Computed values

At the PBE level, rutile SnO2 [No. 136] (remark: without LO-TO splitting) shows a highest Γ-point phonon frequency of 707 cm⁻¹. As measured, it has a highest zone-centre phonon of 782 cm⁻¹ (rutile, single crystal, B2g, Raman active).

At the LDA level, a sheet of GeBiInS4 (remark: doubtful) shows an E_vac − E_VBM of 6.0 eV.

According to Stillinger-Weber (force field), CdHgS2 [P3m1] (P3m1 order with 50% unlike pairs) has a volume of 25 A^3/atom.

At the PBE level, rhombohedral Ba2LaIrO6 [No. 148] (+1.2% biaxial strain in the (0001) plane) shows a near-Fermi-level density of states (DOS, window half-width ≈ 0.2 eV) of 0.363 states/eV per atom, a spin polarization P close to the Fermi level of -96.72 %, a maximum local spin moment of 0.870 μ_B, an elastic strain energy of 2.204 meV atom⁻¹ and an average of the two in-plane principal stresses (tension taken as positive) of 1.934 GPa.

At the PBE level, marcasite-type RuSb2 (-1.5% biaxial strain in the (100) plane) shows a volume of 22 A^3/atom. Experiment gives unstrained RuSb2 (Pnnm) a volume of 21.05 Å³/atom (diffraction).

At the r²SCAN level, Lu2Ni3Si5 [Ibam] (+2% uniaxial strain along [010], other dimensions held) shows a near-Fermi-level density of states (DOS, window half-width ≈ 0.4 eV) of 0.264 states/eV per atom.

At the PBEsol level, Mg6As2BiSb [Ama2] (remark: doubtful: it includes the strain energy of another functional's geometry) shows a total energy with respect to the Fmm2-ordered phase of 5.049 meV atom⁻¹.

At the PBE level, TaVN2 [P-6] (-1% biaxial strain in the (0001) plane) shows a lattice strain Δd/d_0 of the (0001) planes of 0.468 %.

At the PBE level, SrHgPbSe3 [P-6] (on the lattice of CaHgPbSe3) shows a mean NN distance of 2.855 Å and a Sr-site bond length averaged over the 6 nearest neighbours of 3.094 Å.

At the r²SCAN level, rhombohedral ordered Ge0.75Si0.25 [No. 160] (remark: without LO-TO splitting) shows a highest Γ-point phonon frequency of 403 cm⁻¹.

According to PBE+D3(BJ), CaPbPI [Pmm2] has a formation energy of -0.7 eV atom⁻¹.

According to PBEsol, zinc-blende TiC (remark: without LO-TO splitting) has a highest Γ-point phonon frequency of 561 cm⁻¹.

According to optB88-vdW, monoclinic AlBNP [No. 8] has a near-Fermi-level density of states (DOS, window half-width ≈ 0.2 eV) of 0.105 states/eV per atom.

At the PBEsol level, gamma-TiH [P42/mmc] (+2.4% biaxial strain in the (001) plane) (remark: without LO-TO splitting) shows a highest Γ-point phonon frequency of 1425 cm⁻¹.

According to PBE, rhombohedral TiW2B6 [No. 166] has a mass per unit volume of 10.13 g cm⁻³, a mean NN distance of 1.947 Å, a lattice constant a of 5.266 Å, a lattice constant c of 9.831 Å and a W-site bond length averaged over the 12 nearest neighbours of 2.400 Å.

At the r²SCAN level, monoclinic In3Ga3As5Sb [No. 6] (+0.75% shear strain between [001] and [010]) shows a calculated VBM–CBM gap of 0.0 eV.